Calculated properties

DFT (PBEsol) gives BInNSb (R3m, No. 160) a formation energy of 0.08 eV/atom.
LAK predicts that HfV2WN2 (P4mm) has a density of states within about 0.2 eV of the Fermi level of 0.509 states/eV per atom.
DFT (PBEsol) gives AlAsGaN (P3m1, No. 156) (ε_biax = +1% in the (0001) plane) a density of states within about 0.2 eV of the Fermi level of 0.132 states/eV per atom, an energy relative to the unstrained cell of 1.883 meV/atom, a mean in-plane stress, positive in tension of 1.709 GPa and a mean Fermi velocity of 3.871 10⁵ m/s.
MACE-MPA-0 (machine-learned potential) gives Co2ReGa (Fm-3m) an elastic constant C11 of 218.2 GPa, an elastic constant C12 of 250.4 GPa and an elastic constant C44 of 108.7 GPa.
DFT-LDA predicts that Ge₅Si (Imm2, No. 44) (ε_biax = +1.5% in the (001) plane) (remark: doubtful: the gap is so narrow that the bands may be inverted) has a hole mass (harmonic mean over directions) of 0.070 m_e.
PET-MAD-S 1.6 (machine-learned potential) gives As₃Ga₄P (Cm, No. 8) (ε_biax = -1% in the (001) plane) a volume of 21.9 Å³/atom.
PET-OMat-S (machine-learned potential) gives AsClFe₂ (P6̄m2, No. 187) a volume of 17.1 Å³/atom.
PBE0@PBE gives Ga₂InP₃ (Imm2, No. 44) (at 8 GPa) a theoretical smallest direct gap of 2.971 eV.
DFT (PBEsol) gives Al₂N₃Sc (P3m1, No. 156) (ε_biax = +2% in the (0001) plane) a strain normal to the (0001) plane of -0.999 %.
DFT (PBEsol) gives simple cubic Sb a bulk modulus of 65 GPa. In experiments on Sb (R-3m), the bulk modulus is 41.1 GPa (298 K).
SevenNet-0 (machine-learned potential) predicts that HgMg₇S₆Te₂ (P3m1, No. 156) has a lowest optical phonon at the zone centre (negative if imaginary) of 21.61 cm⁻¹.
mBJ gives GeRu₄Si₃ (R3, No. 146) (ε_biax = -1.5% in the (0001) plane) a theoretical band gap of 0.18 eV.
vdW-DF gives MoReTe₄ (P6̄m2, No. 187) (remark: doubtful: it includes the strain energy of another functional's geometry) a formation energy of 0.10 eV/atom.
r2SCAN meta-GGA gives Pb2ZrSnO6 (Amm2) (-2.25% biaxial strain in the (100) plane) an electron effective mass of 0.31 m_e.
DFT-LDA predicts that B₂Mn (P6/mmm, No. 191) has a density of states within about 0.4 eV of the Fermi level of 0.313 states/eV per atom and a largest spin moment on one atom of 1.970 μB. When it is measured, the ordered moment is 2.6 μB (powder, for Mn, neutron diffraction).
PBE+D3(BJ) gives In₄SSe₃ (P3m1, No. 156) (-1% strain applied along the [11̄00] axis) a theoretical smallest direct gap of 0.457 eV.
LAK predicts that HfO₆Ti₅ (P6̄, No. 174) has a density of states within about 0.4 eV of the Fermi level of 0.113 states/eV per atom.
Tersoff (force field) predicts that GeSi₃ (C2/m, No. 12) (-0.75% strain applied along the [100] axis) has an energy relative to the unstrained cell of 0.576 meV/atom and a uniaxial stress, positive in tension of -1.204 GPa.
r2SCAN meta-GGA predicts that Cl₆K₂LiSb (Fm3̄m, No. 225) has a theoretical band gap of 3.26 eV.
GFN1-xTB (tight binding) gives Bi₃SeTe₂ (P3m1, No. 156) (ε_biax = -2.4% in the (0001) plane) a volume of 29.1 Å³/atom.
PBE+D3(BJ) predicts that BiSe₂ (C2/m, No. 12) has a lattice constant a of 16.71 Å, a lattice constant b of 4.129 Å, a lattice constant c of 11.80 Å, a density of 7.607 g/cm³, a mean distance to the nearest neighbour of 2.646 Å and a β of the conventional cell of 128.1 °.
HSE06@PBE gives MgO₄Sn₃ (Pm, No. 6) a theoretical smallest direct gap of 1.667 eV.
SevenNet-l3i5 (machine-learned potential) gives Ca₃CrN₃ (P6₃/m, No. 176) (at 5 GPa) a volume of 15.6 Å³/atom. Measurements on Ca3CrN3 (Cmcm) at ambient pressure find a volume of 15.72 Å³/atom (diffraction).
PET-MAD-S 1.6 (machine-learned potential) gives FHK₂ (P4/mmm, No. 123) (ε_biax = +2% in the (110) plane) an energy relative to the unstrained cell of 2.922 meV/atom and a mean in-plane stress, positive in tension of 1.089 GPa.